{"compound": "rhombohedral Ga₅NP₄", "space_group": "#160", "method": "PET-OMAD-S+D3(BJ) (machine-learned potential)", "average volume per atom [Å³/atom]": 17.8}
{"compound": "cubic ZrPtNi₄", "space_group": "#216", "method": "MACE-MPA-0 (machine-learned potential)", "bulk elastic modulus [GPa]": 220}
{"compound": "tetragonal SrMnGe", "space_group": "#129", "system": "-1% uniaxial deformation along [001]", "method": "PBEsol+DMFT", "largest paramagnetic-state d-shell local moment at long times [μ_B]": 2.579, "maximum equal-time d-shell moment [μ_B]": 3.009}
{"compound": "AgHg2Cu3", "space_group": "P-3m1", "method": "PET-OMat-S (machine-learned potential)", "formation energy from the elements [eV/atom]": 0.15}
{"compound": "hexagonal molybdenum diarsenide", "space_group": "#187", "method": "r2SCAN meta-GGA", "formation energy from the elements [eV/atom]": -0.24}
{"compound": "GaB2N2P", "space_group": "I-4m2", "method": "DFT (PBEsol)", "remark": "without LO-TO splitting", "top zone-centre optical mode [cm⁻¹]": 926}
{"compound": "orthorhombic Pb₃Ge₅", "space_group": "#38", "method": "PET-OMat-S (machine-learned potential)", "remark": "doubtful: it relaxed to a cell whose proportions differ from the given one's by over 8%", "bulk elastic modulus [GPa]": 39}
{"compound": "cubic NaKTe", "space_group": "#216", "method": "DFT (PBEsol)", "bulk elastic modulus [GPa]": 17}
{"compound": "Zn3CdO2SeS", "space_group": "P1", "method": "r²SCAN+D3(BJ)-ATM", "remark": "doubtful", "mean high-frequency relative permittivity": 5.861, "static refractive index n(0) averaged over directions": 2.421}
{"compound": "Ba2OTe", "space_group": "P4/nmm", "system": "+4.5% shear strain between [001] and [100]", "method": "DFT (PBEsol)", "remark": "without LO-TO splitting", "top zone-centre optical mode [cm⁻¹]": 378}
{"compound": "α-bismuth oxide", "system": "external pressure of 5 GPa", "measured": "Bi2O3 (P21/c) at ambient pressure: static permittivity 18.2 (298 K, at 2 MHz)", "method": "r2SCAN meta-GGA", "static dielectric constant ε_0": 32.0}
{"compound": "monoclinic Al₄N₃P", "space_group": "#8", "method": "SCAN", "calculated band gap E_g [eV]": 0.77}
{"compound": "cubic LaAg₅", "space_group": "#216", "method": "vdW-DF-cx", "formation energy from the elements [eV/atom]": -0.17}
{"compound": "orthorhombic Al₄AsSb₃", "space_group": "#25", "method": "ωB97X", "calculated band gap E_g [eV]": 5.72}
{"compound": "wolframite nickel tungstate", "system": "+3% equibiaxial strain in (100), other strain components zero", "measured": "NiWO4 (P2/c): ordered moment 2.25 μB (for Ni, by neutron diffraction, on a single crystal)", "method": "r²SCAN+rVV10", "remark": "not the ground state", "highest spin magnetic moment among all atomic sites [μ_B]": 1.715}
{"compound": "rhombohedral Hf₃Al₄B₂", "space_group": "#155", "method": "PET-OMat-S (machine-learned potential)", "bulk elastic modulus [GPa]": 132}